PBEsol+D3(BJ) predicts that trigonal Ga$_{4}$P$_{3}$As (P3m1, #156) has an enthalpy of formation of -0.33 eV atom⁻¹. DFT-PBEsol predicts that cubic ScPdZnSn (F$\bar{4}$3m, #216) has an average DOS within approximately ±0.2 eV of the Fermi level of 0.441 states/eV per atom, a ⟨v$_{F}$⟩ of 6.284 10⁵ m/s, a VRH shear modulus G of 19.94 GPa, an aggregate Young's modulus Y (VRH) of 56.32 GPa, a C11 of 111.8 GPa and a C12 of 104.3 GPa. MACE-MPA-0+D3(BJ) (machine-learned potential) predicts that rhombohedral Mg$_{2}$AlGa$_{3}$O$_{8}$ (R$\bar{3}$m, #166) has an enthalpy of formation of -2.57 eV atom⁻¹. MACE-MPA-0 (machine-learned potential) gives rhombohedral In$_{3}$SnPb$_{2}$Sb$_{3}$ (R3, #146) a v$_{t}$ (polycrystal) of 1.171 km/s and a θ$_{D}$ from elastic constants of 123.8 K. GAM gives rhombohedral HgIn$_{4}$Sb$_{4}$Se (R3m, #160) an enthalpy of formation of -0.08 eV atom⁻¹. AM05 predicts that rhombohedral Al$_{5}$P$_{3}$BiSb (R3m, #160) ([1$\bar{1}$00]–[0001] shear strain: +3.6%) has an average DOS within approximately ±0.2 eV of the Fermi level of 0.076 states/eV per atom. PET-OMat-S (machine-learned potential) gives tetragonal MoNi$_{3}$Zn$_{2}$ (P4/mmm, #123) a VRH shear modulus G of 73.98 GPa, an aggregate Young's modulus Y (VRH) of 193.9 GPa, a C11 of 287.1 GPa, a C12 of 93.17 GPa, a C13 of 144.2 GPa and a C33 of 202.8 GPa. DFT-r2SCAN gives tetragonal AgAuIn$_{4}$ (P4/mmm, #123) (in the NiAuIn$_{4}$ lattice) a mean distance to the closest neighbouring atom of 2.756 angstrom and an average distance from the Ag site to its 8 nearest neighbors of 2.755 angstrom. PET-OMAD-S (machine-learned potential) gives cubic SrCaAuSb (F$\bar{4}$3m, #216) (+0.75% uniaxial deformation along [100]) (remark: without LO-TO splitting) a maximum zone-center phonon frequency (no LO-TO splitting) of 155 cm-1. HLE16 gives monoclinic strontium titanate (SrTiO$_{3}$) (P2$_{1}$/m, #11) (+3% uniaxial deformation along [001]) a mean high-frequency relative permittivity of 3.213 and an isotropically averaged refractive index n(λ → ∞) of 1.792. In the lab, unstrained SrTiO3 (Pm-3m) shows an electronic permittivity of 6.1 (from refractive index squared) and a refractive index of 2.409 (single crystal, at 589 nm, Verneuil boule). DFT-PBEsol predicts that tetragonal barium zirconate (BaZrO$_{3}$) (I4/mcm, #140) (-3% biaxial strain parallel to (001)) has a calculated E$_{g}$^dir of 3.449 eV. Measurements on unstrained BaZrO3 (cubic perovskite, Pm-3m) find a smallest direct gap of 4.86 eV (UV-visible transmittance). DFT (LDA) gives hexagonal WRu$_{3}$ (P6$_{3}$/mmc, #194) an average DOS within approximately ±0.2 eV of the Fermi level of 1.046 states/eV per atom. MACE-MPA-0 (machine-learned potential) predicts that tetragonal LaAgIn$_{3}$ (I4mm, #107) has a bulk modulus K of 62 GPa. MS1 predicts that Ta3NbAsN3 (Cm) has a calculated VBM–CBM gap of 0.00 eV. optB88-vdW predicts that NaLiAu2Pb2Te4 (P2) has a cell volume per atom of 31.8 A^3/atom. SevenNet-0 (machine-learned potential) predicts that cubic K$_{2}$LiYI$_{6}$ (Fm$\bar{3}$m, #225) has a lowest ω$_{opt}$(Γ) (< 0 if imaginary) of -26.72 cm-1.